Computed values

In$_{4}$Al$_{3}$Sb$_{6}$As (R3m, No. 160) by PET-OMAD-S (machine-learned potential) → minimum optical phonon frequency ω$_{min}$ at the Γ point (imaginary modes negative) 22.62 cm-1
Si5C (P3m1), -0.8% biaxial strain in the (0001) plane by MACE-MPA-0 (machine-learned potential) → mean atomic volume 16.9 Å^3/atom
K$_{2}$ZnGeCl$_{6}$ (R3, No. 146) by MS-B86bl → E$_{f}$ -1.35 eV/atom
Cd4SbAsI2 (I-4) by optB88-vdW (remark: doubtful: it includes the strain energy of another functional's geometry) → E$_{f}$ -0.39 eV/atom
Cs3NaS (Pm-3m) by PBEsol → Poisson's ratio (Hill) 0.273, polycrystalline longitudinal sound velocity 2.398 km/s, transverse acoustic velocity v$_{T}$ in polycrystalline form 1.339 km/s, elastic-constant Debye temperature T$_{D}$ 112.5 K
NbCdBr$_{4}$ (C2/m, No. 12) by LDA → density of states within about 0.2 eV of the Fermi energy 0.515 states/eV per atom
Lu$_{2}$S$_{2}$Te (Immm, No. 71) by MACE-MPA-0 (machine-learned potential) → E$_{f}$ -1.83 eV/atom
Zr$_{2}$MoAu (P4/mmm, No. 123) by PET-OMAD-S (machine-learned potential) → bulk modulus K 140 GPa
Rb$_{2}$CdCl$_{2}$Br$_{2}$ (I4/mmm, No. 139) by r2SCAN+D3(BJ)-ATM → E$_{f}$ -1.88 eV/atom
Nb$_{3}$AlC (Pm$\bar{3}$m, No. 221) by LDA → E$_{f}$ -0.23 eV/atom
wurtzite ZnSe, at 4 GPa by Stillinger-Weber (force field) → mean atomic volume 21.5 Å^3/atom; vs measured: ZnSe (P63mc) at ambient pressure: volume 22.39 Å³/atom (diffraction)
WP4 (C2/c) by PBEsol (remark: without LO-TO splitting) → ω$_{max}$(Γ) 537 cm-1
MgZn$_{2}$Se$_{2}$Te (P3m1, No. 156) by rMS-RPBEl → E$_{f}$ -0.66 eV/atom
Ba$_{3}$SiO (Imma, No. 74) by MACE-MPA-0 (machine-learned potential) → mean atomic volume 31.2 Å^3/atom
CaCoMnGe$_{2}$ (I$\bar{4}$m2, No. 119) by PBEsol+DMFT → long-time d-shell moment in the paramagnet (maximum over sites) 2.626 μ_B, instantaneous d-shell moment (maximum over sites) 3.036 μ_B
ordered Ga$_{0.8}$Al$_{0.2}$P (I$\bar{4}$, No. 82) by LDA (remark: doubtful: it includes the strain energy of another functional's geometry) → E$_{f}$ -0.44 eV/atom
scheelite-type ScVO$_{4}$ by PBEsol → mean atomic volume 10.3 Å^3/atom; vs measured: ScVO4 (I41/amd): volume 11.79 Å³/atom (296 K, diffraction)
Li$_{2}$CN$_{2}$ (R$\bar{3}$m, No. 166) by MS0 → mean atomic volume 10.3 Å^3/atom; vs measured: Li2CN2 (I4/mmm): volume 11.78 Å³/atom (diffraction)
Al$_{2}$In$_{3}$P$_{4}$Sb (R3m, No. 160) by r2SCAN (remark: without LO-TO splitting) → ω$_{max}$(Γ) 433 cm-1
LaGa$_{2}$Ge$_{2}$ (P$\bar{3}$m1, No. 164) by r2SCAN → E$_{f}$ -0.49 eV/atom
CuIn3Sb2S2 (P-4m2) by HSE06 (remark: without LO-TO splitting) → ω$_{max}$(Γ) 271 cm-1
VMn3Ga2C2 (P3m1) by r2SCAN (remark: without LO-TO splitting) → ω$_{max}$(Γ) 636 cm-1
V$_{6}$SnSb (Pm$\bar{3}$, No. 200) by HSE06 (remark: without LO-TO splitting) → ω$_{max}$(Γ) 279 cm-1
Ba$_{4}$H$_{4}$IBr$_{3}$ (I4mm, No. 107) by SCAN → m$_{h}$* (harmonic average over directions) 0.890 mₑ